DFT results

formula; symmetry; system; theory; remark; top zone-centre optical mode [1/cm]; experimental value
niobium platinum silicide (Nb3PtSi4); Pm; -; MACE-MPA-0 (machine-learned potential); without LO-TO splitting; 377; -
Ca2PbO4; Pbam; -; DFT (PBEsol); without LO-TO splitting; 538; -
Fe-Pt-Co compound Fe3PtCo; P4mm; -; MACE-MPA-0 (machine-learned potential); without LO-TO splitting; 253; -
zinc blende SiGe; -; -; DFT (PBE); without LO-TO splitting; 399; Si0.5Ge0.5 (diamond-type random alloy, Fd-3m): highest zone-centre phonon = 490 cm⁻¹ (film, 300 K, Raman scattering)
Pb4SSeTe2; Pmm2; -; DFT (PBE); without LO-TO splitting; 160; -
ZrSiGe2; P3m1; -; DFT (PBE); without LO-TO splitting; 379; -
B2 TaRu; Pm-3m; -; DFT (PBEsol); without LO-TO splitting; 145; -
tin silicide (SnSi5); Imm2; at 0.5 GPa; MACE-MPA-0 (machine-learned potential); without LO-TO splitting; 428; -
titanium cobalt nickel silicide (Ti4CoNi3Si4); Pm; -; MACE-MPA-0 (machine-learned potential); without LO-TO splitting; 395; -
GeSi2; P-3m1; +2% biaxial strain in the (0001) plane; r2SCAN meta-GGA; without LO-TO splitting; 492; -
SnSi3C4; Amm2; -0.8% uniaxial strain along [100]; SevenNet-l3i5 (machine-learned potential); without LO-TO splitting; 808; -
Ga2PSb; P-4m2; -; optB88-vdW; without LO-TO splitting; 311; -
Ir-Sn compound IrSn2; Fm-3m; -; revPBE; without LO-TO splitting; 148; -
half-Heusler zirconium nickel tin; F-43m; -; DFT-LDA; without LO-TO splitting; 233; -
HfTaNb2C4; C2/m; -; MACE-MPA-0 (machine-learned potential); without LO-TO splitting; 681; -
BaPbZrHfO6; I-4; -; MACE-MPA-0+D3(BJ) (machine-learned potential); without LO-TO splitting; 768; -
Hg4SSe3; Cm; -; DFT-LDA; without LO-TO splitting; 251; -
magnesium cadmium oxide (MgCd2O3); P-3m1; -1% biaxial strain in the (0001) plane; DFT (PBE); without LO-TO splitting; 488; -
Hf-Nb-Ta-Mo compound HfNbTa2Mo4; P4/mmm; -; SevenNet-0 (machine-learned potential); without LO-TO splitting; 172; -
trigonal tellurium; -; -; PET-OMat-S (machine-learned potential); without LO-TO splitting; 132; highest zone-centre phonon = 141 cm⁻¹ (Raman at room temperature)
beta-tin silicon; -; -; DFT (PBEsol); without LO-TO splitting; 342; Si (diamond, Fd-3m): highest zone-centre phonon = 519.5 cm⁻¹ (Raman)
Si3Ge8C; Pm; -; PET-OMat-S (machine-learned potential); without LO-TO splitting; 574; -
titanium tantalum niobium oxide (TiTa2NbO8); Cmm2; -; PET-OMat-S (machine-learned potential); without LO-TO splitting; 708; -
lanthanum lutetium oxide; P3m1; +0.75% uniaxial strain along [11-20]; PET-OMat-S (machine-learned potential); without LO-TO splitting; 515; -
Cd2AsBr; P3m1; -; SevenNet-0 (machine-learned potential); without LO-TO splitting; 196; -
cubic perovskite cesium lead trifluoride; -; +2% biaxial strain in the (001) plane; DFT (PBE); "doubtful; without LO-TO splitting"; 142; -
MgZnO2; Pmc21; +2% uniaxial strain along [100]; rigid-ion Morse (force field); without LO-TO splitting; 636; -
gold monobromide; P42/ncm; +2.4% biaxial strain in the (001) plane; PBE+D3(BJ); without LO-TO splitting; 241; -
CsCl-type HfOs; -; -; DFT (PBE); without LO-TO splitting; 150; -
h-scandium mononitride; P63/mmc; -; DFT (PBE); without LO-TO splitting; 496; ScN (Fm-3m): highest zone-centre phonon = 340.7 cm⁻¹ (film, spectroscopic ellipsometry)
Fe-Co-Pt-Ni compound Fe2Co3PtNi6; Pm; -; SevenNet-0 (machine-learned potential); without LO-TO splitting; 261; -
Ce-Ni-Pb compound CeNi4Pb; Cmmm; -; MACE-MPA-0 (machine-learned potential); without LO-TO splitting; 257; -